Crystal, Symmetry, System, observed, Method, Remark, Result
ordered Si0.5Ge0.125Sn0.375, "P-43m, cubic", -, -, HSE06, -, "Poisson's ratio (Hill) 0.223; theoretical Vickers hardness (H_v, empirical model) 7.059 GPa; longitudinal sound speed in the polycrystalline material 5.468 km s⁻¹; polycrystalline shear wave velocity 3.265 km s⁻¹; Θ_D (elastic) 365.0 K"
BiCdMgLi2Sb, "Pmm2, orthorhombic", +1.8% shear strain between [001] and [100], -, r2SCANh, -, calculated minimum direct energy gap 1.204 eV
vanadium(IV) sulfide (VS2), "P63mc, hexagonal", -, "VS2 (P-3m1): highest zone-centre phonon = 390 cm⁻¹ (powder, 5 K, far-infrared absorption in a CsI pellet)", HSE06+D3(BJ), not the ground state; doubtful; without LO-TO splitting, highest phonon wavenumber at q = 0 (without LO–TO splitting) 505 1/cm
Ca2YCu3, P4/mmm, -, -, revTPSS, -, density of states N(E) averaged over approximately E_F ± 0.2 eV 0.721 states/eV per atom